| Formula | Space group | Case | measured | Theory | Remark | Calculated bandgap energy [eV] |
|---|---|---|---|---|---|---|
| Ti4Pt4PbSi3 | I-42m | on the lattice of Ti4Pt4GeSi3 | - | r2SCAN50 | - | 3.47 |
| monoclinic Zn3SiGe2P6 | C2 | - | - | r2SCAN+rVV10 | - | 0.66 |
| BaLaZn2Ga2 | P-3m1 | - | - | HSE03 | - | 0.00 |
| monoclinic Sr2Mg2ZnAg3Si4 | Cm | - | - | DFT-HSE06 | - | 0.00 |
| InGaZnO4 | R3m | -1% biaxial strain in the (10-10) plane | unstrained InGaZnO4 (R-3m): band gap = 3.27 eV (powder, optical gap) | SOGGA11 | - | 1.56 |
| tetragonal VNO5 | P4/nmm | - | - | HSE06+D3 | - | 2.77 |
| orthorhombic divanadium hydride | C222 | - | VH0.5 (alloy): band gap = 0 eV (a metal, no gap) | PBEsol+DMFT | - | 0.00 |
| rhombohedral CrPtS2 (chromium platinum sulfide) | R-3m | - | - | DFT (LDA) | - | 0.00 |
| monoclinic Cs3KLi2P2 (cesium potassium lithium phosphide) | Pm | +1.12% shear strain between [001] and [010] | - | DFT-HSE06 | - | 1.65 |
| K2LiInF6 | Fm-3m | - | - | DFT-HSE06 | - | 7.83 |
| orthorhombic Sn3MgO4 (tin magnesium oxide) | Amm2 | +1.5% shear strain between [010] and [100] | - | DFT-HSE06 | - | 1.48 |
| Cd2HgZnSeS3 | Pmm2 | - | - | DFT-HSE06 | - | 1.61 |
| hexagonal La2PdCuGe2 (lanthanum palladium copper germanide) | P-6m2 | +0.8% uniaxial strain along [1-100] | - | HISS | - | 0.00 |
| orthorhombic Hf3Ni6Zn2Ga intermetallic | Immm | - | - | DFT-r2SCAN | - | 0.00 |
| rhombohedral SiCl3 | R-3 | at 6 GPa | - | HSE06+D3 | - | 5.91 |
| rhombohedral ordered Ga0.5Al0.5N | R-3m | at 12 GPa | - | DFT-HSE06 | - | 4.18 |
| monoclinic yttrium scandate | P2_1/m | on the lattice of LaScO3 | YScO3 (phase not stated): band gap = 5.8 eV (film, co-sputtered on Ge) | GW (G0W0 from r2SCAN) | - | 4.97 |
| trigonal InNiVBr6 (indium nickel vanadium bromide) | P312 | - | - | optB86b-vdW | not the ground state | 0.00 |
| cubic ZrFe4Au intermetallic | F-43m | - | - | DFT-HSE06 | - | 0.00 |
| Hf3N4 | C2/m | - | Hf3N4 (I-43d): band gap = 2.05 eV (soft X-ray absorption and emission spectroscopy) | DFT-HSE06 | - | 1.89 |
| LaSc2InN4 | P4/mmm | - | - | DFT-HSE06 | - | 0.00 |
| beta-indium monoselenide | - | - | band gap = 1.34 eV (12 K, photoluminescence) | DD-r2SCANH | - | 1.65 |
| trigonal Cd5MgSe4Te2 | P3m1 | - | - | DFT-PBEsol | - | 0.17 |
| tetragonal ordered AlAs0.5Sb0.5 | P-4m2 | - | - | PBE0 | - | 1.97 |